DFT results

| compound | space group | system | method | remark | ionization energy [eV] | observed |
|---|---|---|---|---|---|---|
| Al1 In1 N4 Sc2 | R-3m, No. 166 | (11-20)-oriented surface, t_film = 6.3 Å | PBE0 | - | 5.1 | - |
| α-GeTe | - | (11-20)-oriented surface, t_film = 8.3 Å | DFT (LDA) | - | 4.7 | - |
| HfZrO4 | Pmmn | (100) surface, 5.4 Å film | DFT-PBEsol | - | 4.7 | - |
| C1 Ge2 Si1 | R3m, No. 160 | (11-20)-oriented surface, t_film = 3.5 Å | DFT (LDA) | - | 5.0 | - |
| ordered In0.5Ga0.5Sb | P3m1, No. 156 | (11-20)-oriented surface, t_film = 4.5 Å | HSEsol | - | 5.5 | - |
| SnPbS2 | P4/mmm | (110) surface, 11.8 Å film | DFT (LDA) | - | 4.5 | - |
| CdZnTe2 | R3m | (11-20) surface, 6.6 Å film | PBE0@PBE | - | 6.1 | - |
| Al1 Ga1 Mg1 O4 | R3m, No. 160 | (11-20)-oriented surface, t_film = 6.3 Å | DFT (LDA) | - | 6.5 | - |
| Ga3As2Bi | I-4m2 | (100) surface, 8.5 Å film | DFT-r2SCAN | - | 4.5 | - |
| Bi1 Sb1 Se1 Te2 | R3m, No. 160 | two-dimensional structure, 2L | PBE+D3(BJ) | doubtful | 4.6 | - |
| ordered Hf0.5Ti0.5O2 | C2/m, No. 12 | (1 0 0)-oriented surface, t_film = 10.0 Å | rev-vdW-DF2 | - | 6.2 | - |
| Al1 As5 Ga3 In1 | Cm, No. 8 | (0 1 0)-oriented surface, t_film = 8.3 Å | HSE06@PBE | - | 5.4 | - |
| rhombohedral BiI3 | - | two-dimensional structure, 1 ML | DFT (LDA) | - | 6.8 | BiI3 (R-3): ionisation energy 6.3 eV (film, ultraviolet photoelectron spectroscopy) |
| Mo1 Se1 Te1 | P6_3mc, No. 186 | two-dimensional structure, 1 ML | rSCAN | doubtful | 4.9 | - |
| orthorhombic tridymite (SiO2) | C222_1, No. 20 | (1 1 0)-oriented surface, t_film = 13.2 Å | DFT-PBE | - | 6.5 | SiO2 (amorphous): ionisation energy 9.4 eV |
| Ge1 Hf1 O4 | P2/c, No. 13 | (0 0 1)-oriented surface, t_film = 7.4 Å | WC | - | 5.5 | - |